SevenNet-l3i5 (machine-learned potential) predicts that CaNi3Si2 in P6/mmm has a cell volume per atom of 14.0 A^3/atom.
HSE06 predicts that rhombohedral cesium hexafluoroiodate(V) (CsIF₆) in R3̄, rhombohedral has a cell volume per atom of 20.3 A^3/atom.
PBEsol gives monoclinic CdSnAsSb in Cc, monoclinic a cell volume per atom of 31.0 A^3/atom.
MACE-MPA-0 (machine-learned potential) gives tetragonal Ba₃Lu₂O₆ in I4/mmm, tetragonal a cell volume per atom of 18.4 A^3/atom.
SevenNet-l3i5 (machine-learned potential) predicts that tetragonal Hf₆ZrTiAs₂ in P4/mmm, tetragonal has a cell volume per atom of 24.4 A^3/atom.
TM predicts that BaCo3Cu2 in P6/mmm has a cell volume per atom of 15.2 A^3/atom.
PET-OMat-S (machine-learned potential) gives monoclinic Ge₆SSe₂Te₃ in C2/m, monoclinic a cell volume per atom of 24.5 A^3/atom.
r2SCAN predicts that orthorhombic PbCaZnS₃ in Cmcm, orthorhombic has a cell volume per atom of 23.4 A^3/atom.
PBEsol predicts that orthorhombic InGa₃As₂P₂ in Pmm2, orthorhombic has a cell volume per atom of 22.6 A^3/atom.
MACE-MPA-0 (machine-learned potential) gives tetragonal Hf₂ZrNi₄Sb₄ in I4̄2m, tetragonal a cell volume per atom of 20.2 A^3/atom.
rev-vdW-DF2 gives PdSe5SF2 in P1 a cell volume per atom of 21.5 A^3/atom.
LDA predicts that CsCl-type cadmium oxide has a cell volume per atom of 11.5 A^3/atom. As measured, CdO (Fm-3m) has a volume of 12.94 Å³/atom (diffraction).
PBEsol gives rhombohedral copper aluminum diselenide (CuAlSe₂) in R3m, rhombohedral a cell volume per atom of 21.6 A^3/atom. In the lab, CuAlSe2 (I-42d) shows a volume of 21.54 Å³/atom (diffraction).
HSE06 predicts that rhombohedral MgKCl₃ in R3̄, rhombohedral has a cell volume per atom of 27.1 A^3/atom.
GFN1-xTB (tight binding) gives tetragonal ordered Ta₀.₁Nb₀.₉ in P4/mmm, tetragonal (+2% (001) biaxial strain) a cell volume per atom of 19.2 A^3/atom.
optB88-vdW gives cubic ScIr₂In in Fm3̄m, cubic a cell volume per atom of 16.8 A^3/atom.